{"formula": "quadruple perovskite Ti₄Cu₃CaO₁₂", "xc": "r2SCAN+U", "calculated VBM–CBM gap [eV]": 1.9, "measured": "band gap 1.6 eV (powder, optical absorption at room temperature)"}
{"formula": "KCuSe2", "sg": "P4/mbm", "case": "no spin", "xc": "rev-vdW-DF2", "calculated VBM–CBM gap [eV]": 0.5}
{"formula": "tialite (TiAl₂O₅)", "xc": "HSE06+D3", "calculated VBM–CBM gap [eV]": 4.8}
{"formula": "ordered TbGe₀.₅Si₀.₅", "sg": "Amm2", "xc": "DFT (PBEsol)", "remark": "4f levels left out", "calculated VBM–CBM gap [eV]": 0.0}
{"formula": "Cu3ScSe3", "sg": "R-3", "xc": "HSE06 hybrid DFT", "calculated VBM–CBM gap [eV]": 1.8}
{"formula": "inverse spinel SnZn₂O₄", "sg": "Imma", "xc": "TASK", "calculated VBM–CBM gap [eV]": 2.5}
{"formula": "antifluorite K2O", "sg": "Fm-3m", "xc": "HSE06 hybrid DFT", "calculated VBM–CBM gap [eV]": 3.2}
{"formula": "Sn₂CaO₃", "sg": "Pnma", "xc": "HSE06 hybrid DFT", "calculated VBM–CBM gap [eV]": 2.3}
{"formula": "BeGeAs2", "sg": "I-42d", "xc": "DD-RSH-CAM with spin-orbit coupling", "calculated VBM–CBM gap [eV]": 1.2}
{"formula": "Bi₂Se₃", "sg": "Pnma", "xc": "HSE06+D3", "calculated VBM–CBM gap [eV]": 1.4, "measured": "Bi2Se3 (tetradymite, R-3m): band gap 0.27 eV (298 K)"}
{"formula": "YCu4Zn8", "sg": "I4/mmm", "xc": "r2SCAN meta-GGA", "calculated VBM–CBM gap [eV]": 0.0}
{"formula": "MgSn(BO3)2", "sg": "R-3", "xc": "DD-r2SCANH with spin-orbit coupling", "calculated VBM–CBM gap [eV]": 7.7}